1. monoclinic ordered CdS₀.₇₅Te₀.₂₅ (space group Cm), (010) surface plane, 6.4 Å film: DFT (PBEsol) calculated minimum vertical band gap 1.867 eV
2. TiS2 (space group P63mc), sheet, 3 layers: HSE06+D3 calculated minimum vertical band gap 1.051 eV
3. Be3N2 (space group P63/mmc), (10-10) surface, 4.9 Å film: r2SCAN meta-GGA calculated minimum vertical band gap 3.418 eV [measured: Be3N2 (Ia-3): band gap = 3.8 eV (film, ellipsometry)]
4. monoclinic ordered Sn₀.₂Ge₀.₄Si₀.₄ (space group C2/m), (001) surface plane, 11.0 Å film, hydrogen-capped: N12 calculated minimum vertical band gap 0.779 eV
5. ZnGeN2 (space group I-42d), (110) surface, 4.8 Å film: HSEsol calculated minimum vertical band gap 2.575 eV [measured: ZnGeN2 (Pna21): band gap = 3.4 eV (vapor-liquid-solid grown, photoluminescence)]
6. monoclinic KGeF₂Cl (space group P2₁/m), (010) surface plane, 11.7 Å film: HISS calculated minimum vertical band gap 5.233 eV
7. half-Heusler VRuSb (space group F-43m): DFT-LDA (remark: doubtful: the gap is so narrow that the bands may be crossed or inverted) calculated minimum vertical band gap 0.994 eV
8. monoclinic B₃PAsSb (space group Cm), (010) surface plane, 8.5 Å film: HISS+SOC calculated minimum vertical band gap 1.787 eV